| compound | space group | system | functional | remark | result | experimental value |
|---|---|---|---|---|---|---|
| Ti2TaC3(010) surface | Immm | 4.4 Å thick film | DFT-PBE | - | ⟨d_NN⟩ 2.136 Å; film thickness measured between the outermost atomic centers 2.271 Å; separation of the closest pair of atoms 2.087 Å | - |
| HfTaO4 | P4/mmm | (101) surface, 8.6 Å film | SevenNet-l3i5 (machine-learned potential) | - | γ_surf 0.93 J/m² | - |
| ordered Ga0.8Al0.2P(100) surface | Imm2 | 7.8 Å thick film | DFT-r2SCAN | - | ⟨d_NN⟩ 2.331 Å; film thickness measured between the outermost atomic centers 6.194 Å; separation of the closest pair of atoms 2.318 Å | - |
| AgCsF3 | I4/mcm | - | DFT-r2SCAN | - | average volume per atom 17.5 Å3/atom | volume 17.94 Å³/atom (diffraction) |
| PtSnS4 | P-3m1 | point defect In_{Pt}, 11.1% In doping, +2% biaxial strain in the (0001) plane | r2SCAN+D3(BJ) | - | theoretical maximum bandgap in the neighbourhood of the Fermi energy 0.823 eV; theoretical E_LUMO − E_HOMO 0.000 eV | - |
| ordered W0.5Mo0.5Te2 | Pmmn | - | optB88-vdW | without LO-TO splitting | highest-frequency Γ mode without LO–TO splitting 270 cm^-1 | - |
| Hf3ZrS8 | P-3m1 | sheet, 2 layers | revPBE | - | theoretical direct band gap 1.119 eV | - |
| Hf3SnSe8 | P-3m1 | neutral Se vacancy (next to 3 Hf), 36-atom cell | PBE+D3(BJ) | - | mean density of states in a window of roughly ±0.4 eV centred on E_F 0.141 states/eV per atom | - |
| sodium hydride(001) surface | Fm-3m | 21.5 Å thick film | PET-MAD-S 1.6+D3(BJ) (machine-learned potential) | - | γ_surf 0.41 J/m² | - |
| SnHgCO(11-20) surface | R3m | 7.2 Å thick film | r2SCANh | - | E_vac − E_VBM 5.80 eV | - |
| beta-ruthenium tetraphosphide | - | point defect Ru_{P}^0 (site 1 of 6), P-rich environment, 30 atoms per supercell | PET-OMat-S (machine-learned potential) | - | energy of formation 4.33 eV | - |
| molybdenum(IV) sulfide | - | point defect S_{Mo}^0 in a sheet, biaxial strain ε_∥ = +1.5%, cell size 36 atoms | GFN1-xTB (tight binding) | - | theoretical E_LUMO − E_HOMO 0.493 eV | - |
| MoWTaS6 | - | point defect V_{S}^0 (next to 1 Mo and 2 Ta) in a sheet, 27-atom supercell | DFT-PBEsol | - | mean density of states in a window of roughly ±0.4 eV centred on E_F 0.406 states/eV per atom | - |
| Ga3SeS2 | C2/m | nanosheet, layer count 2 | r2SCAN+rVV10 | - | E_vac − E_VBM 6.02 eV | - |
| ordered Zr0.5Ti0.5O2 | I-4m2 | - | DFT-HSE06 | - | theoretical VBM–CBM gap 3.67 eV | Zr0.5Ti0.5O2 (alloy, Pbcn): band gap 3.65 eV (diffuse reflectance at room temperature) |
| In3GaSe3S | Cm | sheet, 1 layer | HSEsol | doubtful | E_vac − E_VBM 6.51 eV | - |